r²SCAN+U gives Ba5 Mn5 O48 S12 Tl2 in P1 (remark: the magnetic order is undecided) a maximum on-site magnetic moment of 4.30 Bohr magnetons, a saturation magnetic polarisation Js of 0.06 T and an energy of the lowest non-ferromagnetic order relative to the ferromagnetic state of 0.0 meV per magnetic atom. r²SCAN+U gives Ac1 Co1 O3 in Imma a maximum on-site magnetic moment of 2.03 Bohr magnetons, a saturation magnetic polarisation Js of 0.39 T, an absolute spin polarisation at the Fermi level of 100 % and an energy of the lowest non-ferromagnetic order relative to the ferromagnetic state of 112 meV per magnetic atom. DFT (r2SCAN) gives Ga3 Si1 Zr6 in Amm2 a maximum on-site magnetic moment of 0.40 Bohr magnetons, a saturation magnetic polarisation Js of 0.00 T, an absolute spin polarisation at the Fermi level of 0.00 % and an energy of the lowest non-ferromagnetic order relative to the ferromagnetic state of -11 meV per magnetic atom. DFT (r2SCAN) predicts that Cu3 Ir11 Mg2 Ni2 Zn2 in Pmm2 (remark: the magnetic order is undecided) has a maximum on-site magnetic moment of 0.45 Bohr magnetons, a saturation magnetic polarisation Js of 0.04 T, an absolute spin polarisation at the Fermi level of 12 % and an energy of the lowest non-ferromagnetic order relative to the ferromagnetic state of 0.0 meV per magnetic atom. DFT (r2SCAN) predicts that Ba11Ir4O24 in I41/a (remark: the magnetic order is undecided) has a maximum on-site magnetic moment of 1.11 Bohr magnetons, a saturation magnetic polarisation Js of 0.00 T and an energy of the lowest non-ferromagnetic order relative to the ferromagnetic state of -11 meV per magnetic atom. DFT (r2SCAN) gives Co1 Ta1 in Pm3̄m a maximum on-site magnetic moment of 1.69 Bohr magnetons, a saturation magnetic polarisation Js of 0.74 T, an absolute spin polarisation at the Fermi level of 32 % and an energy of the lowest non-ferromagnetic order relative to the ferromagnetic state of 48 meV per magnetic atom. In experiments on La2MgIrO6 (P21/c), the ordered moment is 0.6 μB (for Ir, new refinement of earlier neutron powder data). DFT (r2SCAN) gives La2MgIrO6 in P21/c a maximum on-site magnetic moment of 0.45 Bohr magnetons, a saturation magnetic polarisation Js of 0.00 T and an energy of the lowest non-ferromagnetic order relative to the ferromagnetic state of -4 meV per magnetic atom. DFT (r2SCAN) predicts that As7 Fe6 Ge1 Mn2 in Pm has a maximum on-site magnetic moment of 3.07 Bohr magnetons, a saturation magnetic polarisation Js of 0.00 T, an absolute spin polarisation at the Fermi level of 0.00 % and an energy of the lowest non-ferromagnetic order relative to the ferromagnetic state of -46 meV per magnetic atom. BEEF-vdW gives Ni5 Pt1 Zn2 in I4/mmm a maximum on-site magnetic moment of 0.53 Bohr magnetons, a saturation magnetic polarisation Js of 0.30 T, an absolute spin polarisation at the Fermi level of 52 % and an energy of the lowest non-ferromagnetic order relative to the ferromagnetic state of 25 meV per magnetic atom. r²SCAN+U gives BiFeO4 in P2/c a maximum on-site magnetic moment of 3.97 Bohr magnetons, a saturation magnetic polarisation Js of 0.00 T and an energy of the lowest non-ferromagnetic order relative to the ferromagnetic state of -63.5 meV per magnetic atom. DFT (r2SCAN) gives Co2 La1 in P6/mmm a maximum on-site magnetic moment of 1.71 Bohr magnetons, a saturation magnetic polarisation Js of 0.00 T, an absolute spin polarisation at the Fermi level of 0.00 % and an energy of the lowest non-ferromagnetic order relative to the ferromagnetic state of -58 meV per magnetic atom. r²SCAN+rVV10 predicts that full-Heusler Fe2NbGa in Fm-3m has a maximum on-site magnetic moment of 2.16 Bohr magnetons, a saturation magnetic polarisation Js of 0.00 T, an absolute spin polarisation at the Fermi level of 0.00 % and an energy of the lowest non-ferromagnetic order relative to the ferromagnetic state of -71.9 meV per magnetic atom. DFT (r2SCAN) predicts that Fe2B3 in P63/mmc (remark: the magnetic order is undecided) has a maximum on-site magnetic moment of 0.24 Bohr magnetons, a saturation magnetic polarisation Js of 0.00 T, an absolute spin polarisation at the Fermi level of 0.00 % and an energy of the lowest non-ferromagnetic order relative to the ferromagnetic state of -3 meV per magnetic atom. r²SCAN+rVV10 gives CsCo3In4 in R-3m (remark: the magnetic order is undecided) a maximum on-site magnetic moment of 1.72 Bohr magnetons, a saturation magnetic polarisation Js of 0.29 T, an absolute spin polarisation at the Fermi level of 23 % and an energy of the lowest non-ferromagnetic order relative to the ferromagnetic state of 0.0 meV per magnetic atom. DFT (r2SCAN) predicts that Dy5Cr(BO3)6 in P-3 (remark: 4f moments left out; the magnetic order is undecided) has a maximum on-site magnetic moment of 2.48 Bohr magnetons, a saturation magnetic polarisation Js of 0.10 T and an energy of the lowest non-ferromagnetic order relative to the ferromagnetic state of 0.0 meV per magnetic atom. DFT (r2SCAN) predicts that B2 Be1 Fe2 in P4/mbm has a maximum on-site magnetic moment of 1.65 Bohr magnetons, a saturation magnetic polarisation Js of 0.00 T, an absolute spin polarisation at the Fermi level of 0.00 % and an energy of the lowest non-ferromagnetic order relative to the ferromagnetic state of -50 meV per magnetic atom. r²SCAN+rVV10 predicts that Fe1 O14 P4 Ru1 Zn2 in P1̄ (remark: the magnetic order is undecided) has a maximum on-site magnetic moment of 3.45 Bohr magnetons, a saturation magnetic polarisation Js of 0.19 T and an energy of the lowest non-ferromagnetic order relative to the ferromagnetic state of 0.0 meV per magnetic atom. DFT (r2SCAN) predicts that Al8 Fe3 Ni4 in Pm3̄m has a maximum on-site magnetic moment of 1.87 Bohr magnetons, a saturation magnetic polarisation Js of 0.06 T, an absolute spin polarisation at the Fermi level of 25 % and an energy of the lowest non-ferromagnetic order relative to the ferromagnetic state of -69 meV per magnetic atom. DFT (r2SCAN) gives GdPaO4 in P4/mmm a maximum on-site magnetic moment of 6.88 Bohr magnetons, a saturation magnetic polarisation Js of 0.00 T and an energy of the lowest non-ferromagnetic order relative to the ferromagnetic state of -1 meV per magnetic atom. hybrid DFT (HSE06) predicts that Al1 Ga1 Gd1 Lu1 O6 in I4₁/a (remark: the magnetic order is undecided) has a maximum on-site magnetic moment of 6.89 Bohr magnetons, a saturation magnetic polarisation Js of 0.00 T and an energy of the lowest non-ferromagnetic order relative to the ferromagnetic state of 0.0 meV per magnetic atom. DFT (r2SCAN) predicts that Na2Mn13Ge3 in I4/mmm (remark: the magnetic order is undecided) has a maximum on-site magnetic moment of 3.84 Bohr magnetons, a saturation magnetic polarisation Js of 0.45 T and an absolute spin polarisation at the Fermi level of 20 %. DFT (r2SCAN) gives YOsIr in R-3m (remark: the magnetic order is undecided) a maximum on-site magnetic moment of 0.08 Bohr magnetons, a saturation magnetic polarisation Js of 0.02 T, an absolute spin polarisation at the Fermi level of 8 % and an energy of the lowest non-ferromagnetic order relative to the ferromagnetic state of 1 meV per magnetic atom. r²SCAN+U predicts that Fe1 O10 Ta1 Ti3 in Imma has a maximum on-site magnetic moment of 3.85 Bohr magnetons, a saturation magnetic polarisation Js of 0.00 T and an energy of the lowest non-ferromagnetic order relative to the ferromagnetic state of -153 meV per magnetic atom. DFT (r2SCAN) gives Co1 Ru2 Si3 in P2₁2₁2₁ a maximum on-site magnetic moment of 1.01 Bohr magnetons, a saturation magnetic polarisation Js of 0.16 T, an absolute spin polarisation at the Fermi level of 52 % and an energy of the lowest non-ferromagnetic order relative to the ferromagnetic state of 22 meV per magnetic atom. r²SCAN+U predicts that Fe2 Ga1 O12 V3 in Cmcm has a maximum on-site magnetic moment of 4.00 Bohr magnetons, a saturation magnetic polarisation Js of 0.00 T and an energy of the lowest non-ferromagnetic order relative to the ferromagnetic state of -15 meV per magnetic atom. DFT (r2SCAN) gives Na3MnO4 in Pmn21 (remark: the magnetic order is undecided) a maximum on-site magnetic moment of 1.48 Bohr magnetons, a saturation magnetic polarisation Js of 0.20 T and an energy of the lowest non-ferromagnetic order relative to the ferromagnetic state of 0.0 meV per magnetic atom. r²SCAN+U predicts that YCuWO6 in Pna21 has a maximum on-site magnetic moment of 1.01 Bohr magnetons, a saturation magnetic polarisation Js of 0.00 T and an energy of the lowest non-ferromagnetic order relative to the ferromagnetic state of -17 meV per magnetic atom. DFT (r2SCAN) gives As4 Fe3 Mn2 in P4₂/m a maximum on-site magnetic moment of 3.18 Bohr magnetons, a saturation magnetic polarisation Js of 0.00 T, an absolute spin polarisation at the Fermi level of 0.00 % and an energy of the lowest non-ferromagnetic order relative to the ferromagnetic state of -42 meV per magnetic atom. r²SCAN+rVV10 predicts that Ba6 K1 O18 Ru4 Ti1 in P3̄m1 (remark: the magnetic order is undecided) has a maximum on-site magnetic moment of 1.30 Bohr magnetons, a saturation magnetic polarisation Js of 0.00 T, an absolute spin polarisation at the Fermi level of 0.00 % and an energy of the lowest non-ferromagnetic order relative to the ferromagnetic state of -150 meV per magnetic atom. r²SCAN+U predicts that Cu1 Na2 O8 V2 in P2₁ (remark: the magnetic order is undecided) has a maximum on-site magnetic moment of 0.75 Bohr magnetons, a saturation magnetic polarisation Js of 0.06 T and an energy of the lowest non-ferromagnetic order relative to the ferromagnetic state of 0.0 meV per magnetic atom. DFT (r2SCAN) gives Fe3As in P63/mmc a maximum on-site magnetic moment of 2.78 Bohr magnetons, a saturation magnetic polarisation Js of 1.89 T, an absolute spin polarisation at the Fermi level of 36 % and an energy of the lowest non-ferromagnetic order relative to the ferromagnetic state of 58 meV per magnetic atom. r²SCAN+rVV10 predicts that Ca3 Cl2 Cu3 La1 O6 in I4mm has a maximum on-site magnetic moment of 0.32 Bohr magnetons, a saturation magnetic polarisation Js of 0.00 T, an absolute spin polarisation at the Fermi level of 0.00 % and an energy of the lowest non-ferromagnetic order relative to the ferromagnetic state of -21 meV per magnetic atom.